DFT (PBEsol) predicts that Au6Ag [C2/m] has a lattice constant a of 9.139 Å, a lattice constant b of 4.078 Å, a lattice constant c of 6.427 Å, a density of 18.07 g/cm³, a mean distance to the nearest neighbour of 2.864 Å and a β of the conventional cell of 98.28 °. rev-vdW-DF2 gives the point defect Bi_Mo in TiMoTe4 [P-6m2] (sublattice concentration 1/4) a lattice constant a of 3.734 Å, a lattice constant c of 13.57 Å, a mean distance from the doped site to its 6 nearest neighbours of 3.032 Å and a change in volume per atom of 4.673 %. r2SCAN meta-GGA predicts that SnPtS3Se [Ima2] has a lattice constant a of 7.524 Å, a lattice constant b of 10.23 Å and a lattice constant c of 7.195 Å. DFT (PBEsol) gives the point defect Sn_Ga (next to 1 P and 3 Sb) in Ga3PAsSb [P3m1] (doped with 8.33% tin) a lattice constant a of 4.104 Å, a lattice constant c of 10.04 Å, a mean distance from the doped site to its 4 nearest neighbours of 2.690 Å and a change in volume per atom of 3.039 %. PBE+D3(BJ) predicts that GaTeCl [Pnnm] has a lattice constant a of 5.822 Å, a lattice constant b of 14.22 Å, a lattice constant c of 4.096 Å, a density of 4.559 g/cm³, a mean distance to the nearest neighbour of 2.372 Å and a mean spacing of the layers of 7.110 Å. When it is measured, a = 5.852, b = 14.466, c = 4.082 Å (diffraction, on the paper's own axes). When GaTeCl (phase not stated) is measured, the density is 4.17 g/cm³. r2SCAN meta-GGA gives the point defect F_O (site 2 of 3) in ordered PbZr0.5Ti0.5O3 [I4mm] (doped with 16.7% fluorine) a lattice constant a of 5.766 Å, a lattice constant c of 8.603 Å, a mean distance from the doped site to its 2 nearest neighbours of 2.317 Å and a change in volume per atom of 5.447 %. DFT (PBEsol) predicts that the point defect Ge_Ga in InGaS3 [R32] (doped with 12.5% germanium) has a lattice constant a of 6.383 Å, a lattice constant c of 17.11 Å, a mean distance from the doped site to its 6 nearest neighbours of 2.523 Å and a change in volume per atom of 0.766 %. DFT (PBEsol) predicts that Ru2Al3 [I4/mmm] has a lattice constant a of 3.073 Å, a lattice constant c of 14.24 Å, a density of 6.989 g/cm³, a mean distance to the nearest neighbour of 2.537 Å and a shortest distance between two atoms of 2.510 Å.